According to r²SCAN, RuOs<sub>3</sub> (space group No. 194) has an atomic volume of 13.9 A^3/atom. According to r²SCAN, YSGG (space group No. 73) has a magnetization M of 0.00 Bohr magnetons per atom. According to HSE, TmCrO4Cl (space group C2/m) (remark: 4f levels left out) has a theoretical bandgap energy of 2.35 eV. At the r²SCAN level, the (310) surface of Mg17Zn12 (space group I-43m) shows a surface energy per unit area of 0.86 J m-2. At the an optimally tuned hybrid with spin-orbit coupling level, GeSi<sub>5</sub> (space group No. 55) shows a theoretical bandgap energy of 1.47 eV. According to r²SCAN, Gd<sub>8</sub>Bi<sub>2</sub>O<sub>15</sub> (space group No. 164) has a bulk elastic modulus of 140 GPa. At the HSE06+D3 level, CaSc2Se4 (space group R-3m) shows a magnetization M of 0.00 Bohr magnetons per atom. According to r²SCAN, SrZnAlF<sub>7</sub> (space group No. 15) has a magnetization M of 0.00 Bohr magnetons per atom. According to HSE, bismuth tungstate (space group No. 41) has a ΔE<sub>f</sub> of -1.65 eV/atom. In experiments on Bi2WO6 (Pca21), the formation enthalpy is -1441 kJ/mol (oxide-melt solution calorimetry). At the r2SCAN+U level, La<sub>3</sub>WO<sub>7</sub> (space group No. 11) (remark: the crystal is unstable) shows an O<sub>2</sub> release energy of 6.74 eV per molecule. According to DD-r2SCANH with spin-orbit coupling, Cs<sub>3</sub>SbO<sub>4</sub> (space group No. 59) has a DD-r2SCANH minimum direct gap minus fundamental gap of 0.00 eV. At the HSE06, as a correction to r2SCAN+rVV10 level, In<sub>3</sub>P<sub>3</sub>Se<sub>4</sub>S<sub>8</sub> (0 0 1) (space group No. 5) shows a HSE06 ionization potential of the most stable surface of 6.99 eV and an EA (HSE06) of 4.06 eV. At the r²SCAN level, Ta<sub>3</sub>CuC<sub>2</sub>S<sub>2</sub> (space group No. 166) shows a ΔE<sub>f</sub> of -0.71 eV/atom. At the LDA level, Sc<sub>2</sub>ZrWRu<sub>4</sub> (01-18) (space group No. 166) shows a surface energy per unit area of 2.55 J m-2. According to r2SCAN+rVV10, pentlandite nonacobalt octasulfide has a magnetization M of 0.00 Bohr magnetons per atom. According to r²SCAN, the (110) surface of Zr2Ni3Si4 (space group Cmce) (no spin) has a surface energy per unit area of 2.02 J m-2. According to r²SCAN, Sc<sub>8</sub>SbO<sub>4</sub>(AsO<sub>4</sub>)<sub>7</sub> (space group No. 121) has an elastic shear modulus of 73 GPa and an elastic modulus of 190 GPa. According to r²SCAN, Cu<sub>4</sub>Si (1 1 0) (space group No. 198) has a ΔE<sub>ads</sub> of undissociated CH<sub>4</sub> at the r²SCAN level of -0.07 eV. At the r²SCAN level, MgPd<sub>2</sub>Pb (space group No. 139) shows an elastic shear modulus of 26 GPa and an elastic modulus of 71 GPa. According to r2SCANh, Lu<sub>11</sub>AgTa<sub>4</sub>O<sub>28</sub> (space group No. 5) has a magnetization M of 0.00 Bohr magnetons per atom. According to r2SCAN+rVV10, Ag<sub>7</sub>Te<sub>4</sub> (space group No. 212) has a mass density of 7.89 g/cm3, an energy relative to the most stable decomposition products of 74 meV atom⁻¹, an atomization energy per atom of 2.91 eV/atom and a density of states at the Fermi level of 0.42 per eV per atom. According to HSEsol, MgGeO3 (space group R3c) has a magnetization M of 0.00 Bohr magnetons per atom. At the r2SCAN+rVV10 level, InGaSb<sub>2</sub> (space group No. 33) shows a mass density of 5.67 g/cm3, an energy relative to the most stable decomposition products of 15 meV atom⁻¹ and an atomization energy per atom of 3.01 eV/atom. At the r²SCAN level, TaRh<sub>2</sub>Pt (1 1 0) (space group No. 123) shows a surface energy per unit area of 2.79 J m-2.